Simulation summary

We ran SevenNet-l3i5 (machine-learned potential) on HfZrCN [P3m1] and found that its bulk modulus is 237 GPa.
We ran DFT-PBEsol on a neutral vacant Si site (Va(Si)) (next to 1 Mo, 5 Si and 4 W) in WMoSi4 [P4/mmm, #123] (pure-element reservoirs, 24-atom supercell) and found that its formation energy is 3.1 eV.
We ran DFT-HSE06 on the (1 1 0) surface of InAlN2 [I-42d, #122] (6.6 Å slab) and found that its electron affinity is 3.8 eV.
When the (10-10) surface of PbSnS2 [R-3m, #166] (5.9 Å slab) is calculated with LAK, the theoretical band gap is 0.6 eV. Experiment gives bulk PbSnS2 (Pnma) an optical gap of 1.05 eV.
When an ultrathin sheet of indium monotelluride (InTe) [R3m, #160] (layer number N = 1) is calculated with vdW-DF-cx, the cleavage energy is 0.3 J/m2.
When Si5Ge2Sn3 [R3m, #160] is calculated with MACE-MPA-0 (machine-learned potential), the formation energy is 0.1 eV/atom.
We ran DFT-PBEsol on the (11-20) surface of In4GaPAs4 [R3m] (4.2 Å film) and found that its mean distance to the nearest neighbour is 2.504 Å, its distance between the film's outermost nuclei is 2.824 Å and its shortest distance between two atoms is 2.319 Å.
We ran MACE-MPA-0+D3(BJ) (machine-learned potential) on an ultrathin sheet of alpha-tellurium monoiodide (layer number N = 1) and found that its cleavage energy is 0.3 J/m2.
We ran HSE06@PBE on the (100) surface of anatase-type ZrO2 [I41/amd] (10.1 Å film) and found that its theoretical smallest direct gap is 5.910 eV. When bulk ZrO2 (monoclinic, P21/c) is measured, the smallest direct gap is 5.3 eV (electron energy loss spectroscopy).
We ran DFT-r2SCAN on Te substituting for Sb in Al3As2Sb [P3m1] (1 in 4) and found that its theoretical widest gap near the Fermi level is 1.264 eV and its theoretical gap between filled and empty levels is 0.000 eV.
We ran HSE06@PBE on an ultrathin sheet of 2H ε-gallium selenide (layer number N = 1) and found that its theoretical smallest direct gap is 2.950 eV. As measured, bulk GaSe (ε, P-6m2) has a smallest direct gap of 2.03 eV (single crystal, 300 K, from excitonic lineshape fit to absorption edge, E perpendicular to c, optical absorption).
We ran PET-MAD-S 1.6 (machine-learned potential) on hafnium (Hf) [Cmcm, #63] and found that its volume is 23 Å³/atom. Measurements on Hf (P63/mmc) find a volume of 22.38 Å³/atom (diffraction).
We ran PBE+D3(BJ) on an ultrathin sheet of SnMoS4 [Pmmn, #59] (2-layer slab) and found that its work function is 5.9 eV.
We ran DFT (LDA) on HfTiSe4 [C2/m, #12] and found that its density of states within about 0.2 eV of the Fermi level is 0.234 states/eV per atom.
We ran SevenNet-l3i5 (machine-learned potential) on the (11-20) surface of InAl2N2As [P3m1] (5.2 Å film) and found that its surface energy is 0.7 J/m2.
When CaCd3Si [P4/nmm, #129] is calculated with revPBE+D3(BJ), the density of states within about 0.4 eV of the Fermi level is 0.371 states/eV per atom.
When a Se dopant on a Cl site (Se(Cl)) (site 1 of 2) in Rb4HCl3 [P4/mmm, #123] (1 of 12 replaced) is calculated with DFT-PBEsol, the net spin moment of the cell is 1 μB.
We ran revTPSS on ZrWAl6 [C2/m, #12] (subjected to +1% equibiaxial strain parallel to (001), a {101} plane of the underlying tetragonal lattice) and found that its density of states within about 0.4 eV of the Fermi level is 0.324 states/eV per atom.
We ran PET-OMAD-S (machine-learned potential) on the (1 1 0) surface of IrInBi [F-43m, #216] (9.1 Å slab) and found that its surface energy is 0.8 J/m2.
When MnFeNi [P3m1, #156] is calculated with DFT-r2SCAN, the density of states within about 0.4 eV of the Fermi level is 1.272 states/eV per atom.
When In6PNAs2Sb2 [Cm, #8] is calculated with DFT-r2SCAN, the volume is 27 Å³/atom.
We ran PBEsol+D3(BJ) on Cd4Te3S [P-43m, #215] and found that its theoretical band gap is 0.7 eV.
When the (11-20) surface of GaAlNAs [P3m1, #156] (5.3 Å slab) is calculated with DFT-PBE, the surface energy is 0.3 J/m2.
We ran DFT-r2SCAN on the (0 1 0) surface of TiRuO4 [Cmmm, #65] (13.2 Å slab) and found that its work function is 6.0 eV.